alpha-quartz GeO₂(0001) surface (5.7 Å thick film) was studied in PBE, where its electron affinity equals 6.0 eV.
A sheet of Bi2SeTe2 in R3m (2 layers) was studied in r²SCAN+D3(BJ) (remark: doubtful), where its electron affinity equals 5.0 eV.
Within r²SCAN+D3(BJ), a 2D form of As₂O₃ in Fdd2, #43 (1L nanosheet) is found to have an electron affinity of 1.8 eV.
A 2D form of CdSnSSe in R3m, #160 (1L nanosheet) was studied in HSE06@PBE (remark: doubtful), where its electron affinity equals 4.4 eV.
ZnCa₄O₅(110) surface in I4/m, #87 (21.1 Å thick film) was studied in PBE, where its electron affinity equals 1.3 eV.
wurtzite ZnS(112̄0) surface (5.8 Å thick film) was studied in WC, where its electron affinity equals 3.6 eV. Experimentally, ZnS (phase not stated) has an electron affinity of 3.9 eV (300 K).
Within HSE06, the (010) surface of Ga2AlAs2Sb in Cm (8.4 Å film) is found to have an electron affinity of 3.7 eV.
A 2D form of GaInSSe was studied in PBEsol+D3, where its electron affinity equals 4.5 eV.
The (11-20) surface of Ga2NP in R3m (7.0 Å film) was studied in PBEsol, where its electron affinity equals 4.3 eV.
SnSiGe₂(100) surface in Pmn2₁, #31 (H-terminated 10.3 Å slab) was studied in PBEsol, where its electron affinity equals 3.6 eV.
CdSb-type ZnAs(010) surface (11.0 Å thick film) was studied in PBEsol+U, where its electron affinity equals 4.0 eV.
wurtzite CdTe(101̄0) surface (15.8 Å thick film) was studied in PBEsol, where its electron affinity equals 4.2 eV. Measurements on CdTe (F-43m) find an electron affinity of 4.28 eV.
Within PBE, the (110) surface of zinc-blende AlP in F-43m (17.5 Å film) is found to have an electron affinity of 4.5 eV.
A sheet of AuScSSe in P3m1 (1 layer) was studied in PBE+D3(BJ) (remark: doubtful), where its electron affinity equals 4.8 eV.
InScYN₃(112̄0) surface in P3m1, #156 (10.0 Å thick film) was studied in PBE, where its electron affinity equals 2.4 eV.
Within LAK, the (100) surface of matlockite (PbFCl) (10.0 Å thick film) is found to have an electron affinity of 2.4 eV.
RhAgO₂(101̄0) surface in P6₃/mmc, #194 (5.3 Å thick film) was studied in PW91, where its electron affinity equals 4.5 eV.
Within HSEsol, a (112̄0)-oriented slab of BiTlTe₂ (thickness ≈ 11 Å, Lu substituted for the outermost Bi) is found to have an electron affinity of 3.9 eV.
GaIn₂P₃(100) surface in Imm2, #44 (4.0 Å thick film) was studied in HSE06@PBE, where its electron affinity equals 3.4 eV.
Within PBEsol, Mg₂CaSb₂(0001) surface in P3̄m1, #164 (22.4 Å thick film) is found to have an electron affinity of 2.9 eV.
The (11-20) surface of MgS2 in R-3m (4.0 Å film) was studied in r²SCAN+D4, where its electron affinity equals 3.8 eV.
The (001) surface of α-cristobalite SiO2 in P41212 (5.3 Å film) was studied in PBE+D3(BJ), where its electron affinity equals 4.2 eV. In experiments on SiO2 (phase not stated), the electron affinity is 0.9 eV.
Within r²SCAN, a hafnium substitutional on vanadium (site 2 of 2) in a sheet of MoV₂O₈ (on 1 of 6 sublattice sites) (remark: doubtful) is found to have an electron affinity of 7.5 eV.
Within PBEsol, TiHfO₄(100) surface in Pmma, #51 (3.9 Å thick film) is found to have an electron affinity of 4.4 eV.